Calculations on CClF3 (space group Cmc21) (at 6 GPa) with rVV10 yield a computed smallest direct gap of 6.326 eV. With DFT (LDA), we obtain for Tl4F3Br (space group Pmmm) a computed smallest direct gap of 1.552 eV. Calculations on C4H6N4O3S2 (space group P-1) (at 3 GPa) with r2SCAN+D3(BJ)-ATM yield a computed smallest direct gap of 3.464 eV. Calculations on Zn4CdSe5 (space group I-4m2) (on the lattice of PbZn4Se5) with DFT-HSE06 yield a computed smallest direct gap of 1.782 eV. When Cd0.2Zn0.8Se (alloy, zincblende, F-43m) is measured, the band gap is 2.37 eV (film, 300 K, spectroscopic ellipsometry). Calculations on As4SeO7 (space group P-1) with HSE06+D3(BJ) yield a computed smallest direct gap of 3.315 eV. With DFT (LDA), we obtain for AlB2N3 (space group Cmc21) a computed smallest direct gap of 4.783 eV. With DFT-PBEsol, we obtain for LuGaB2O6 (space group R-3) (+3% biaxial strain in the (0001) plane) a computed smallest direct gap of 4.610 eV. With Hartree-Fock, we obtain for PbGeSeO6 (space group P312) a computed smallest direct gap of 11.18 eV. Calculations on Hg6S4SeTe (space group P3m1) (-2% uniaxial strain along [11-20]) with PBE0 (remark: doubtful) yield a computed smallest direct gap of 0.762 eV. With DFT (LDA), we obtain for AlGeTe3 (space group P-31m) a computed smallest direct gap of 1.012 eV. Calculations on Zn2MgO3 (space group P-3m1) with DFT-r2SCAN yield a computed smallest direct gap of 2.217 eV. In experiments on Zn2MgO3 (alloy, P63mc), the band gap is 3.99 eV (film, optical transmission). Calculations on Nb2NaKO6 (space group Amm2) with DFT (LDA) yield a computed smallest direct gap of 2.554 eV. Calculations on AsCl5 (space group P21/c) with evGW@r2SCAN yield a computed smallest direct gap of 4.474 eV. With LAK, we obtain for PbHg3S2Se2 (space group Cmm2) (remark: doubtful: it relaxed to a cell whose proportions differ from the given one's by over 8%) a computed smallest direct gap of 1.195 eV. With M08-SO, we obtain for AlAuO2 (space group Pna21) a computed smallest direct gap of 6.048 eV. Calculations on Be2Ge2P3As (space group C2) with DFT-r2SCAN yield a computed smallest direct gap of 1.453 eV.